Calculated properties

triclinic V3W(PO4)6 [P1] by r2SCAN+U shifted to the HSE06 gap => principal index of refraction at λ = 589 nm with vibration direction 36° from c 1.96, 589 nm refractive index along an indicatrix axis inclined at 50° to a 1.99, refractive index at 589 nm in a direction 37° from the b axis 2.01
monoclinic C6H6N4S4 [C2/c] by r2SCAN+rVV10 shifted to the HSE06 gap => principal index of refraction at λ = 589 nm with vibration direction 40° from c 1.78, real part of the refractive index for E ∥ b at 589 nm 1.95, 589 nm refractive index along an indicatrix axis inclined at 30° to a 2.13
trigonal SrCl2·6H2O [P321] by r2SCAN+rVV10 shifted to the HSE06 gap => ordinary index no at 589 nm (E ⊥ c) 1.58, c-axis refractive index at 589 nm 1.53; vs measured: refractive index 1.5356 (trigonal, at 589 nm, in the basal plane), refractive index 1.487 (powder, at 589 nm, along c, grain immersion in white light)
Li4PbNiO6 [C2] by r2SCAN+U shifted to the HSE06 gap => refractive index n for 589 nm light polarised normal to (001) 2.34, refractive index n along [100] at λ = 589 nm 2.44, real part of the refractive index for E ∥ b at 589 nm 2.48